| crystal | space group | case | functional | remark | result | observed |
|---|---|---|---|---|---|---|
| MoAl | Cmmm | - | GGA-PBE | without LO-TO splitting | top optical phonon 351 cm-1 | - |
| Cu3CdO4 | Cm | - | PET-OMat-S (machine-learned potential) | - | lowest optical phonon at the zone centre (negative if imaginary) 45.50 cm⁻¹ | - |
| PtTe2 | - | ultrathin sheet, +0.75% uniaxial strain along the shortest lattice vector | GGA-PBE | - | electron affinity 4.1 eV | - |
| CsCl-type PdTi | - | - | GGA-PBE | - | volume 16 Å³/atom | volume 16.08 Å³/atom (diffraction) |
| zinc-blende HgSe | F-43m | - | vdW-DF-cx | - | shear modulus (Hill average) 6.50 GPa; Young's modulus (Hill average) 18.84 GPa; elastic constant C44 12.96 GPa | shear modulus 14.8 GPa (isotropic average of measured elastic constants), C44 22 GPa (at 300 K, by pulse-echo sound-velocity measurements) |
| Zn4TeSe3 | P-43m | - | MACE-MPA-0 (machine-learned potential) | - | energy of formation -0.6 eV/atom | - |
| L12 Au3Fe | - | - | r²SCAN | not the ground state; without LO-TO splitting | top optical phonon 158 cm-1 | - |
| ZnHg2Te3 | C2 | ε = +1% along [100], all other strain components zero | GGA-PBE | - | mean electron mass 0.23 m_e | - |
| Zn2Sb | P4/nmm | in the Cu2Sb lattice | GGA-PBEsol | - | density of states within about 0.2 eV of the Fermi level 0.333 states/eV per atom | - |
| TiCrCo2Sb2 | R3m | +1% uniaxial strain along [11-20] | GGA-PBEsol | - | lattice constant c 19.93 Å; density 7.893 g/cm³; mean distance to the nearest neighbour 2.471 Å; shortest distance from Cr to its first shell of neighbours 2.468 Å; longest distance from Cr to its first shell of neighbours 2.540 Å; mean transverse strain -0.295 % | - |
| Mo3WS8 | - | ultrathin sheet, +3% uniaxial strain along the shortest lattice vector | HSE06@PBE | - | calculated smallest direct gap 2.069 eV | - |
| MgH2 | Pnma | - | r²SCAN | - | energy of formation -0.2 eV/atom | MgH2 (P42/mnm): formation enthalpy -75.3 kJ/mol (298.15 K) |
| RbBr | Pm-3m | on the lattice of CsBr | GW (G0W0@LDA) | - | calculated smallest direct gap 6.128 eV | unstrained RbBr (Fm-3m): band gap 7.7 eV (single crystal) |
| GaInN2 | P3m1 | uniaxial strain ε = -1.2% along [0001] | GGA-PBEsol | - | lowest optical phonon at the zone centre (negative if imaginary) 106.1 cm⁻¹ | - |
| Hf3TiSi8 | C222 | +2% biaxial strain in the (001) plane | GGA-PBE | - | density of states within about 0.4 eV of the Fermi level 0.347 states/eV per atom; energy relative to the unstrained cell 12.86 meV/atom; mean in-plane stress, positive in tension 6.322 GPa | - |
| Mo2WN3 | P63/mmc | - | PET-OMat-S (machine-learned potential) | - | lowest optical phonon at the zone centre (negative if imaginary) 73.57 cm⁻¹ | - |
| V2CN | P4/mmm | (110) in-plane biaxial strain of -1.6% | PBE+D2 | - | density of states within about 0.2 eV of the Fermi level 0.634 states/eV per atom; mean Fermi velocity 4.684 10⁵ m/s; energy relative to the unstrained cell 10.68 meV/atom; mean in-plane stress, positive in tension -12.74 GPa | - |
| CdCl2 | R-3m | - | MACE-MPA-0+D3(BJ) (machine-learned potential) | - | volume 25 Å³/atom | volume 24.94 Å³/atom (diffraction) |
| Ca2TiZrO6 | P4/mmm | at 4.5 GPa | PET-OMAD-S (machine-learned potential) | - | volume 12 Å³/atom | - |
| NbTi2CN2 | Amm2 | - | PET-OMAD-S (machine-learned potential) | - | volume 10 Å³/atom | - |
| SnMg2SiO6 | R3 | - | MACE-MPA-0+D3(BJ) (machine-learned potential) | - | lowest optical phonon at the zone centre (negative if imaginary) 196.0 cm⁻¹ | - |
| Cd2SSe | P3m1 | (11-20) in-plane biaxial strain of -1.5% | Stillinger-Weber (force field) | - | volume 26 Å³/atom | - |
| Al2YLuO6 | P-3m1 | - | MACE-MPA-0+D3(BJ) (machine-learned potential) | - | elastic constant C44 142.9 GPa; Poisson's ratio (Hill average) 0.292; longitudinal speed of sound in a polycrystal 7.000 km/s; transverse speed of sound in a polycrystal 3.796 km/s; elastic Debye temperature 558.5 K | - |
| CrOBr | - | sheet, +1.5% biaxial strain in its plane | optB86b-vdW | - | mean electron mass 0.92 m_e | - |